{"formula": "AgHf", "sg": "P2_1/m, No. 11", "xc": "r²SCAN", "volume [Å³/atom]": 19.7}
{"formula": "AlBP2", "sg": "Pmn2_1, No. 31", "case": "uniaxially strained by +1.6% along [001]", "xc": "GGA-PBEsol", "volume [Å³/atom]": 15.7}
{"formula": "AlB2N2P", "sg": "I-4m2", "xc": "PET-OMAD-S (machine-learned potential)", "volume [Å³/atom]": 9.3}
{"formula": "LaCoAl5", "sg": "P4/mmm", "case": "at 1.5 GPa", "xc": "HSE", "volume [Å³/atom]": 18.0}
{"formula": "Ag5In", "sg": "P2/m", "xc": "HSE", "volume [Å³/atom]": 18.4}
{"formula": "MgTe", "sg": "P4_2/mnm, No. 136", "xc": "B1WC", "volume [Å³/atom]": 34.5, "experiment": "MgTe (P63mc): volume 33.00 Å³/atom (diffraction)"}
{"formula": "Ca3SeSi2C", "sg": "Cmmm", "xc": "TM", "volume [Å³/atom]": 27.0}
{"formula": "Ca4ZnCuO6", "sg": "C2/m", "xc": "r²SCAN", "volume [Å³/atom]": 12.6}